First-principles data

r²SCAN+rVV10 run on YAgTe2 (P-421m) finished: calculated E_gap = 1.06 eV
DFT-HSE06 run on K2Sr2Si2O7 (P-31m) finished: calculated E_gap = 6.07 eV
DFT-HSE06 run on orthorhombic Mg₂AsN₃ (Cmc2₁, No. 36) finished: calculated E_gap = 3.95 eV
r²SCANh run on rhombohedral manganese orthotellurate (Mn₃TeO₆) (R3̄, No. 148) finished: calculated E_gap = 2.27 eV; vs lab value: band gap 2.6 eV (powder, UV-vis diffuse reflectance)
DFT-HSE06 run on rhombohedral MgHg₄Te₅ (R3m, No. 160) (remark: without spin-orbit coupling) finished: calculated E_gap = 0.31 eV
DFT-HSE06 run on tetragonal CdZnTe₂ (P4̄m2, No. 115) finished: calculated E_gap = 1.82 eV
DD-r²SCANH with spin-orbit coupling run on monoclinic TaNbO₂N₂ (C2/m, No. 12) finished: calculated E_gap = 3.24 eV
DFT-HSE06 run on CaZnSi₂O₆ clinopyroxene finished: calculated E_gap = 6.18 eV
DFT-HSE06 run on monoclinic dibarium trisilicate (Ba₂Si₃O₈) (P2₁/c, No. 14) finished: calculated E_gap = 6.30 eV
HSE06 with spin-orbit coupling run on CaSc2Te4 (C2/m) finished: calculated E_gap = 0.81 eV
DFT-HSE06 run on orthorhombic Rb₅AsS₄Br₂ (Amm2, No. 38) finished: calculated E_gap = 3.44 eV
DFT-HSE06 run on edgarbaileyite (Hg₆Si₂O₇) finished: calculated E_gap = 2.36 eV